First-principles data

LDA predicts that a neutral O interstitial in Mg4RhNi [I422] (24-atom cell) has a density of states within about 0.4 eV of the Fermi level of 0.426 states/eV per atom.
PET-OMAD-S (machine-learned potential) predicts that the neutral Ca vacancy in Zn2CaBaGe2 [No. 164] (24-atom cell, from the pure elements) has a formation energy of 3.13 eV.
PBE0 gives MnUO4 [No. 74] (remark: doubtful) a calculated widest gap near the Fermi level of 1.777 eV.
HSE06+D3(BJ) gives a free-standing 2D crystal of TaHfSe [No. 129] (3 layers) a density of states within about 0.2 eV of the Fermi level of 0.457 states/eV per atom.
HSE predicts that the NiPd2Co2(11-20) surface [No. 160] (7.8 Å film) (remark: doubtful: the run may have ended in a false, metastable or unconverged electronic or spin state) has a magnetic moment of 1.10 μB per atom.
GGA-PBEsol predicts that AlAg3 [No. 187] has a volume of 16.3 Å³ per atom.
PET-MAD-S 1.6 (machine-learned potential) gives ZnY6Se5 [No. 12] a lowest optical phonon at the zone centre (negative if imaginary) of 76.82 cm⁻¹.
MACE-MPA-0 (machine-learned potential) gives AlCoIrTi [No. 99] a bulk modulus of 208 GPa.
TASK gives Ru-site Au in RuLa3 [No. 62] (1 in 8) a density of states within about 0.4 eV of the Fermi level of 0.968 states/eV per atom.
rigid-ion Morse (force field) gives Ti3SnO8 [Immm] an energy of mixing from SnO2 and TiO2 in the P42/mnm structure of 6.838 meV/atom.
GGA-PBEsol gives Ge-site As (site 1 of 5) in SnSi6C2Ge5 [No. 1] (1 in 10) a density of states within about 0.4 eV of the Fermi level of 0.162 states/eV per atom.
EV93 gives a free-standing 2D crystal of BaSbSe2F [No. 14] (2 layers) a hole mass (harmonic mean over directions) of 1.438 m_e.
HSE gives the HgTl2Br4(001) surface [No. 12] (7.7 Å film) a mean distance to the nearest neighbour of 2.819 Å, a distance between the film's outermost nuclei of 4.649 Å and a shortest distance between two atoms of 2.482 Å.
HSE gives Cu2Ru3TaTi4 [No. 8] a density of states within about 0.4 eV of the Fermi level of 0.414 states/eV per atom.
HSE06+D3(BJ) predicts that a sheet of AuI [C2/m] (1 layer) has an electron affinity of 2.90 eV.
r2SCAN+D3(BJ)-ATM predicts that the (110) surface of Nb5Mo3 [P4/mmm] (6.8 Å film) has a work function of 4.58 eV.
GGA-PBEsol predicts that PdCaF5 [No. 15] has a shear modulus (Hill average) of 25.12 GPa, a Young's modulus (Hill average) of 67.87 GPa and a Poisson's ratio (Hill average) of 0.351.
HISS predicts that ordered MgS0.8Se0.2 [No. 139] has a calculated smallest direct gap of 4.239 eV.
GGA-PBEsol predicts that the neutral Sr vacancy in Pd2SrS4 [No. 11] (28-atom cell, from the pure elements) has a formation energy of 5.82 eV.
BEEF-vdW predicts that the Ir2Ti2Mg(100) surface [No. 127] (11.1 Å film) has a calculated band gap of 0.00 eV.
LDA predicts that manganese ditelluride (MnTe2) [No. 164] (remark: doubtful) has a lowest optical phonon at the zone centre (negative if imaginary) of 113.9 cm⁻¹.
DSH gives neutral Zn on the Sc site in CrZnScO4 [No. 74] (28-atom cell) a calculated widest gap near the Fermi level of 4.291 eV, a calculated gap between filled and empty levels of 0.000 eV, a net spin moment of the cell of 1 μB and a largest spin moment on one atom of 2.631 μB.
r²SCAN gives Mg3CaC6 [No. 6] a transverse speed of sound in a polycrystal of 3.824 km/s and an elastic Debye temperature of 534.6 K.
HSE gives the neutral N vacancy (next to 2 N, 3 Ti and 3 Zr) in TiZr2HfN4 [No. 156] (32-atom cell) a density of states within about 0.4 eV of the Fermi level of 0.273 states/eV per atom.
PBEsol+SOC predicts that B-site S in Al3Co20B6 [No. 225] (1 in 6) has a density of states within about 0.4 eV of the Fermi level of 1.077 states/eV per atom, a net spin moment of the cell of 15.46 μB, a largest spin moment on one atom of 1.141 μB and a largest orbital moment on one atom, in size of 0.056 μB.
GGA-PBEsol gives Pd substituting for Ru in L12 NbRu3 [Pm-3m] (1 in 24) a density of states within about 0.4 eV of the Fermi level of 1.041 states/eV per atom.
GGA-PBEsol gives the (11-20) surface of Co5NiCu [R3m] (3.7 Å film) a work function of 4.53 eV.
HSE03 predicts that Ge-site Re in GeAs2Te4 [No. 166] (1 in 4) (remark: doubtful: the moment doesn't fit the electron count, so bands are partly filled on this k-mesh) has a calculated widest gap near the Fermi level of 0.216 eV, a calculated gap between filled and empty levels of 0.000 eV, a net spin moment of the cell of 1.495 μB and a largest spin moment on one atom of 1.393 μB.
r²SCAN gives the neutral Se vacancy (site 2 of 4) in MoNbTa2Se8 [No. 187] (36-atom cell, from the pure elements) (remark: doubtful: it includes the strain energy of another functional's geometry) a formation energy of 2.41 eV.
In the lab, MgNa4Ge2Se6 (C2) shows a = 7.722, b = 11.994, c = 7.096 Å (on the paper's own axes). HSE predicts that MgNa4Ge2Se6 [No. 5] has a density of 3.842 g/cm³, a mean distance to the nearest neighbour of 2.581 Å, a lattice constant a of 7.756 Å, a lattice constant b of 12.01 Å, a lattice constant c of 7.129 Å and a β of the conventional cell of 106.7 °.
v2-sregTM predicts that Al-site Sb (next to 3 C) in Al8C3N4 [No. 166] (1 in 24) has a density of states within about 0.4 eV of the Fermi level of 0.110 states/eV per atom.
GGA-PBEsol predicts that MnTiHfBa3O9 [No. 156] has a hole mass (harmonic mean over directions) of 2.413 m_e, a largest spin moment on one atom of 2.633 μB, a magnetocrystalline anisotropy (positive for an easy axis) of 0.000 meV/atom, a magnetocrystalline anisotropy per volume (positive for an easy axis) of -0.002 MJ/m³, an orbital moment of the most magnetic element of -0.025 μB and an energy of mixing from Ba3Hf2MnO9 and Ba3Ti2MnO9 in the P-3m1 structure of 0.987 meV/atom.